Calculated properties

crystal	space group	case	method	remark	result	expt.
Co3Si	Fm-3m, No. 225	-	HISS	-	wavenumber of the lowest-lying optical phonon at the Brillouin zone centre (negative if imaginary) 217.3 1/cm	-
C3Sn2Zr	Imm2, No. 44	-	TASK	-	me* 0.33 m_e	-
As3In4N	P3m1, No. 156	at 1.5 GPa	HSE	-	calculated electronic band gap 0.00 eV	-
Ti4Si2CN	P-3m1	-	r²SCAN	-	wavenumber of the lowest-lying optical phonon at the Brillouin zone centre (negative if imaginary) 122.8 1/cm	-
InS2Sc	R-3m, No. 166	-0.5% biaxial strain in the (0001) plane	GGA-PBEsol	-	ΔE vs. the undeformed cell 0.450 meV per atom; mean in-plane stress σ∥ (positive = tensile) -0.553 GPa	-
tetragonal AgCl2Cs	-	-	r²SCAN	-	formation energy per atom -1.48 eV atom⁻¹	-
Cs2SrMg2S4	C2/m	-	GGA-PBEsol	-	cell volume per atom 28.8 Å³/atom	-
BaNa4P2	R-3m, No. 166	-	PET-MAD-S 1.6 (machine-learned potential)	-	B0 31 GPa	-
In2Ni2Te	P-6m2, No. 187	-	GGA-PBEsol	-	B0 89 GPa	-
Li2SrCaAs2	P-3m1	-	HSE	-	calculated electronic band gap 1.70 eV	-
Ba2RhRuSi2	P-4m2, No. 115	-	PBEsol+DMFT	-	largest paramagnetic-state d-shell local moment at long times 0.057 μ_B; largest instantaneous d-shell moment m_inst 1.390 μ_B; mass enhancement factor 1.028	-
CuGeSbTe	R3m, No. 160	-	r²SCAN	-	length of lattice vector a 4.254 Å; lattice parameter c 20.82 Å; ρ_calc 5.887 g/cm³; mean nearest-neighbour distance 2.560 Å; shortest Cu nearest-neighbour distance 2.536 Å; longest center-to-vertex distance in the Cu coordination polyhedron 2.553 Å	-
In2Al2Te3S3	Cm	-	rVV10	-	cell volume per atom 28.7 Å³/atom	-
AlMo4Ti5	P4/mmm, No. 123	-	MACE-MPA-0 (machine-learned potential)	-	elastic stiffness coefficient c11 207.6 GPa; elastic stiffness coefficient c12 99.09 GPa; elastic stiffness coefficient c13 107.4 GPa; elastic stiffness coefficient c33 157.9 GPa; elastic stiffness coefficient c44 -0.40 GPa	-
GaTiW6	Amm2, No. 38	-	GGA-PBEsol	-	B0 259 GPa	-
Cd3PCl3	Pm	-	HSE	without LO-TO splitting	highest Γ-point phonon frequency 352 1/cm	-
Ge6S5Se	C2/m, No. 12	-	r²SCAN50	-	calculated minimum direct band gap 1.683 eV	-
Mg2Se3TeZn2	Cm, No. 8	-	WC	doubtful: it includes the strain energy of another functional's geometry	formation energy per atom -0.75 eV atom⁻¹	-
SrGeNb2O8	C2/m	-	N12	-	cell volume per atom 15.0 Å³/atom	-
OSe5Ti6	P-62m, No. 189	-	BEEF-vdW	doubtful: the cell and its end members may not have kept one structure	TiO–TiSe mixing energy (P-6m2 endmembers as reference) 155.8 meV per atom	-
Br8Cd2GeSn	P-1, No. 2	-	DFT-LDA	doubtful: it includes the strain energy of another functional's geometry	formation energy per atom -1.01 eV atom⁻¹	-
cubic diamond (carbon)	-	-2.4% biaxial strain in the (110) plane	MS0	-	cell volume per atom 5.4 Å³/atom	unstrained C (Fd-3m): volume 5.67 Å³/atom (293 K, diffraction)
Al3As3Ga2Sb2	Cm, No. 8	-	PET-OMAD-S (machine-learned potential)	-	formation energy per atom -0.27 eV atom⁻¹	-
GeINaO6	P312, No. 149	-1% biaxial strain in the (0001) plane	HSE	-	length of lattice vector a 4.946 Å; lattice parameter c 5.297 Å; ρ_calc 4.714 g/cm³; mean nearest-neighbour distance 1.936 Å; shortest I nearest-neighbour distance 1.870 Å; longest center-to-vertex distance in the I coordination polyhedron 1.870 Å	-
MgAuGaSe3	Cm	on the lattice of MgAgGaSe3	TM	-	density of states N(E) averaged over approximately EF ± 0.2 eV 0.035 states/eV per atom	-
InTa3	Pm-3n, No. 223	-	DFT-LDA	-	cell volume per atom 17.7 Å³/atom	-
AlGaI6Sn	R3, No. 146	-	SevenNet-0+D3(BJ) (machine-learned potential)	-	shear modulus (VRH average) 4.86 GPa; Hill-averaged Young's modulus 12.97 GPa; elastic stiffness coefficient c11 24.79 GPa; elastic stiffness coefficient c12 9.62 GPa; elastic stiffness coefficient c13 8.37 GPa; elastic stiffness coefficient c33 16.72 GPa	-
AgAu2C6Na3	C2/m, No. 12	-	r²SCAN	-	static dielectric constant κ 6.8	-
GaAs (gallium monoarsenide)	P63/mmc, No. 194	-	WC	-	cell volume per atom 19.1 Å³/atom	GaAs (F-43m): volume 22.59 Å³/atom (diffraction)
CdHg2ZnS4	I-42m	-	GGA-PBEsol	-	wavenumber of the lowest-lying optical phonon at the Brillouin zone centre (negative if imaginary) 33.68 1/cm	-
SnSi3	P-3m1	+3% uniaxial strain along [0001]	r²SCAN	-	length of lattice vector a 4.009 Å; lattice parameter c 13.78 Å; ρ_calc 3.515 g/cm³; mean nearest-neighbour distance 2.445 Å; shortest Si nearest-neighbour distance 2.402 Å; longest center-to-vertex distance in the Si coordination polyhedron 2.670 Å	-
Ir2Ti	Cmmm, No. 65	-	HISS	-	calculated electronic band gap 0.00 eV	-